DFT results

r²SCAN+U+rVV10 predicts that NbMoO4 [Cmmm] has a volume of 11.9 Å³/atom. r2SCAN predicts that BiAl53N54 [R3] has a volume of 10.6 Å³/atom. r2SCAN gives CuCo2O4 [Imma] a volume of 9.6 Å³/atom. r²SCAN+U predicts that YCoO3 [Pnma] has a volume of 10.2 Å³/atom. r2SCAN gives HgNiO2 [R-3m, #166] a volume of 12.7 Å³/atom. r2SCAN predicts that Ti3GaAl2 [P-3m1, #164] has a volume of 16.0 Å³/atom. r2SCAN gives Fe2Co2Ge [R-3m, #166] a volume of 11.6 Å³/atom. r2SCAN predicts that orthorhombic samarium orthochromite has a volume of 11.3 Å³/atom. Measurements on SmCrO3 (Pm-3m) find a volume of 11.50 Å³/atom (diffraction). r2SCAN predicts that SiBr2Cl [C2/m, #12] has a volume of 34.8 Å³/atom. r²SCANh predicts that BaHg12Cd11O24 [C2/m, #12] (spin polarisation off) has a volume of 16.4 Å³/atom. r2SCAN gives Fe2VSi [Fm-3m] a volume of 11.1 Å³/atom. As measured, it has a volume of 11.15 Å³/atom (diffraction). r2SCAN predicts that Hg2CdTe2Se [Cmc2_1, #36] has a volume of 33.3 Å³/atom. r²SCAN+U+rVV10 gives LaVO3 [Pnma] a volume of 12.0 Å³/atom. In the lab, LaVO3 (Pnma) shows a volume of 12.08 Å³/atom (diffraction). r²SCAN+rVV10 gives Zr3O3N2 [Cmcm] a volume of 14.2 Å³/atom. r²SCAN+rVV10 gives AgHg2AlSe4 [I-4, #82] a volume of 26.6 Å³/atom. r2SCAN gives YZrPb [P4/nmm, #129] a volume of 26.9 Å³/atom. r²SCAN+rVV10 predicts that Ag2TeBr6 [R-3, #148] has a volume of 29.0 Å³/atom. r²SCAN+rVV10 predicts that InAsSe [Pm, #6] has a volume of 30.4 Å³/atom. r²SCAN+rVV10 gives CeSn3 [Pm-3m, #221] a volume of 25.9 Å³/atom. As measured, it has a volume of 26.14 Å³/atom (diffraction). r²SCAN+rVV10 predicts that Pd7B3 [P63mc] has a volume of 12.2 Å³/atom. r2SCAN predicts that Be36Si(CN2)35N2 [I-42m, #121] has a volume of 9.5 Å³/atom. r2SCAN gives Ti5AlPb2 [I4/mcm, #140] a volume of 18.7 Å³/atom. r²SCAN+U+rVV10 gives Hg2NiTeO6 [R-3, #148] a volume of 11.8 Å³/atom. r2SCAN gives BaRu2Sb2 [I4/mmm, #139] a volume of 24.6 Å³/atom. r2SCAN gives ScCu2Zn9 [I4_1/amd, #141] a volume of 14.3 Å³/atom. r²SCAN+rVV10 predicts that Na2ZnS2 [Ibam, #72] has a volume of 20.4 Å³/atom. r2SCAN gives sodium hydrogen phosphoramidate [P6_3, #173] a volume of 9.5 Å³/atom. r2SCAN predicts that Y5ZrN4 [C2/m, #12] has a volume of 17.4 Å³/atom. r2SCAN gives Sr2CaWO6 [Pmmn, #59] a volume of 14.2 Å³/atom. Measurements on Sr2CaWO6 (P21/c) find a volume of 13.84 Å³/atom (293 K, diffraction). r²SCAN+rVV10 predicts that CdS2O6F2 [R-3] has a volume of 14.2 Å³/atom. HSE06 predicts that wurtzite-kesterite copper zinc silicon selenide has a volume of 21.6 Å³/atom. r2SCAN predicts that Sr4Os6O19 [I23, #197] has a volume of 13.4 Å³/atom.